Calculated properties

trigonal Cd$_2$Se$_3$Zn (space group P3m1)
functional: r2SCAN0
computed largest spacing between adjacent energy levels near the Fermi level: 2.696 eV
computed HOMO-LUMO gap: 2.696 eV
experimental value: Cd2Se3Zn (alloy, P63mc): band gap 1.99 eV (295 K, photoluminescence)

rhombohedral Al$_7$AsSb$_6$ (space group R3m)
functional: DFT-PBEsol
remark: doubtful: it relaxed to a cell whose proportions differ from the given one's by over 8%
computed largest spacing between adjacent energy levels near the Fermi level: 0.399 eV
computed HOMO-LUMO gap: 0.399 eV

tetragonal HgSeTe$_2$Zn$_2$ (space group I$\bar{4}$m2), mercury-site aluminum, 1 in 5
functional: AM05
computed largest spacing between adjacent energy levels near the Fermi level: 0.391 eV
computed HOMO-LUMO gap: 0.000 eV

tetragonal HfO$_4$Si (space group I$\bar{4}$m2), neutral missing oxygen atom, under +1% of biaxial strain in the (001) plane (on the ordered crystal's own axes), 24-atom cell
functional: DFT (r2SCAN)
computed largest spacing between adjacent energy levels near the Fermi level: 4.010 eV
computed HOMO-LUMO gap: 4.010 eV
experimental value: undoped HfO4Si (amorphous): band gap 6.0 eV

β-N$_4$Si$_3$ (space group P6$_3$/m), neutral nitrogen interstitial, 28-atom cell
functional: DFT-PBEsol
computed largest spacing between adjacent energy levels near the Fermi level: 1.854 eV
computed HOMO-LUMO gap: 0.646 eV
experimental value: undoped N4Si3 (amorphous): band gap 5.0 eV (stoichiometric)

BiSbTe$_3$, two-dimensional (2D) nanosheet
functional: HSEsol
computed largest spacing between adjacent energy levels near the Fermi level: 1.121 eV
computed HOMO-LUMO gap: 1.121 eV

rhombohedral AlBiO$_3$ (space group R3c), aluminum-site mercury, 1 in 8
functional: DFT-PBE
computed largest spacing between adjacent energy levels near the Fermi level: 2.058 eV
computed HOMO-LUMO gap: 0.218 eV

hexagonal O$_2$Si (space group P6$_3$22), neutral missing oxygen atom (site 1 of 2), 36-atom cell
functional: DFT-PBE
computed largest spacing between adjacent energy levels near the Fermi level: 5.292 eV
computed HOMO-LUMO gap: 5.292 eV
experimental value: undoped O2Si (quartz, P3121): band gap 9.0 eV (approximate)

rhombohedral ordered Ge$_{1.5}$Si$_{1.5}$N$_4$ (space group R3)
functional: hybrid DFT (HSE06)
computed largest spacing between adjacent energy levels near the Fermi level: 4.409 eV
computed HOMO-LUMO gap: 4.409 eV

Li2CaSiO4 (space group I-42m)
functional: hybrid DFT (HSE06)
computed largest spacing between adjacent energy levels near the Fermi level: 7.228 eV
computed HOMO-LUMO gap: 7.228 eV

zinc-blende GaAs (space group F-43m)
functional: rSCAN
computed largest spacing between adjacent energy levels near the Fermi level: 0.966 eV
computed HOMO-LUMO gap: 0.966 eV
experimental value: band gap 1.4 eV (zincblende)

SnGeSi2O8 (space group C2)
functional: DFT (LDA)
computed largest spacing between adjacent energy levels near the Fermi level: 3.291 eV
computed HOMO-LUMO gap: 3.291 eV

rhombohedral AlGaO$_4$Zn (space group R3m), neutral missing oxygen atom (next to 1 Ga and 3 Zn), 28-atom cell
functional: HSE06@PBE
computed largest spacing between adjacent energy levels near the Fermi level: 2.556 eV
computed HOMO-LUMO gap: 2.556 eV

tetragonal ordered CsCl$_{0.5}$Br$_{0.5}$ (space group P4/mmm), neutral missing bromine atom, 32-atom cell
functional: DFT-PBEsol
computed largest spacing between adjacent energy levels near the Fermi level: 3.796 eV
computed HOMO-LUMO gap: 0.315 eV

tetragonal HfO$_8$TiZr$_2$ (space group I$\bar{4}$2m), neutral hafnium antisite on the zirconium site, 48-atom cell
functional: BLYP
computed largest spacing between adjacent energy levels near the Fermi level: 3.453 eV
computed HOMO-LUMO gap: 3.453 eV

monoclinic ordered In$_{0.5}$Al$_{0.5}$N (space group Cm), neutral indium interstitial, 36-atom cell
functional: DFT (r2SCAN)
remark: doubtful: the moment doesn't fit the electron count, so bands are partly filled on this k-mesh
computed largest spacing between adjacent energy levels near the Fermi level: 0.673 eV
computed HOMO-LUMO gap: 0.000 eV
experimental value: In0.5Al0.5N (alloy, wurtzite, P63mc): optical gap 2.56 eV (film, sputtered on sapphire, degenerate n-type 10^20-10^21 cm-3, Burstein-Moss shifted)

HgZnSiSe4 (space group I-4), Ge substituting for Si, 1 in 5
functional: HSE06@PBE
computed largest spacing between adjacent energy levels near the Fermi level: 1.818 eV
computed HOMO-LUMO gap: 1.818 eV

trigonal Mg$_3$P$_2$ (space group P$\bar{3}$m1)
functional: DFT-PBEsol
computed largest spacing between adjacent energy levels near the Fermi level: 1.115 eV
computed HOMO-LUMO gap: 1.115 eV
experimental value: Mg3P2 (Ia-3): band gap 1.6 eV (approximate value)

monoclinic ordered KCl$_{0.8}$I$_{0.2}$ (space group C2/m)
functional: DFT (LDA)
computed largest spacing between adjacent energy levels near the Fermi level: 3.287 eV
computed HOMO-LUMO gap: 3.287 eV

MgZn2O3 (space group P3m1), neutral H interstitial, 36-atom cell
functional: DFT-PBEsol
computed largest spacing between adjacent energy levels near the Fermi level: 1.052 eV
computed HOMO-LUMO gap: 0.000 eV
experimental value: MgZn2O3 (alloy, P63mc): band gap 3.99 eV (film, optical transmission)

trigonal Mg$_6$S$_4$SeTe (space group P3)
functional: DFT-PBEsol
computed largest spacing between adjacent energy levels near the Fermi level: 2.611 eV
computed HOMO-LUMO gap: 2.611 eV

orthorhombic Ga$_2$S$_2$Se$_2$Zn (space group Cmm2), neutral missing selenium atom, 28-atom cell
functional: DFT-PBEsol
computed largest spacing between adjacent energy levels near the Fermi level: 1.300 eV
computed HOMO-LUMO gap: 1.300 eV

rhombohedral Cl$_2$CsO$_6$Rb (space group R3m), neutral missing chlorine atom (site 1 of 2), 30-atom cell
functional: HSE06@PBE
remark: doubtful
computed largest spacing between adjacent energy levels near the Fermi level: 3.298 eV

Pb6SiO8 (space group P63mc)
functional: HSE06@PBE
computed largest spacing between adjacent energy levels near the Fermi level: 3.234 eV
computed HOMO-LUMO gap: 3.234 eV

cubic ordered Mg$_{0.75}$Zn$_{0.25}$O (space group Pm$\bar{3}$m), zinc-site lithium, 1 in 8
functional: PBE+U
computed largest spacing between adjacent energy levels near the Fermi level: 2.945 eV
computed HOMO-LUMO gap: 0.000 eV

tetragonal Ga$_2$O$_4$Zn (space group I4$_1$/amd)
functional: DFT-PBEsol
computed largest spacing between adjacent energy levels near the Fermi level: 2.470 eV
computed HOMO-LUMO gap: 2.470 eV

monoclinic InN$_5$Sc$_3$Y (space group Cm), neutral missing nitrogen atom (next to 1 In and 5 Sc), 30-atom cell
functional: DFT-PBE
computed largest spacing between adjacent energy levels near the Fermi level: 0.445 eV
computed HOMO-LUMO gap: 0.000 eV

layered hexagonal AlN, nitrogen-site sulfur, 1 in 24
functional: vdW-DF2
computed largest spacing between adjacent energy levels near the Fermi level: 3.401 eV
computed HOMO-LUMO gap: 0.000 eV
experimental value: undoped AlN (phase not stated): band gap 6.28 eV (5 K, direct, optical absorption)

4H-SiC (space group P63mc), neutral Si-on-C antisite (site 2 of 2), 32-atom cell
functional: HSE06@PBE
computed largest spacing between adjacent energy levels near the Fermi level: 1.356 eV
computed HOMO-LUMO gap: 1.356 eV
experimental value: undoped SiC (4H, P63mc): band gap 3.2 eV (scanning tunnelling spectroscopy)

rhombohedral BiFeO$_3$ (space group R3c), bismuth-site lead, 1 in 6
functional: DFT-PBE
computed largest spacing between adjacent energy levels near the Fermi level: 0.392 eV
computed HOMO-LUMO gap: 0.000 eV

rhombohedral AgCl$_2$Li (space group R3m), chlorine-site oxygen (next to 1 Ag and 3 Li), 1 in 14
functional: DFT-PBEsol
computed largest spacing between adjacent energy levels near the Fermi level: 2.299 eV
computed HOMO-LUMO gap: 0.000 eV

O$_2$Sn, tin-site indium in a sheet, 25% In
functional: WC
computed largest spacing between adjacent energy levels near the Fermi level: 2.512 eV
computed HOMO-LUMO gap: 0.000 eV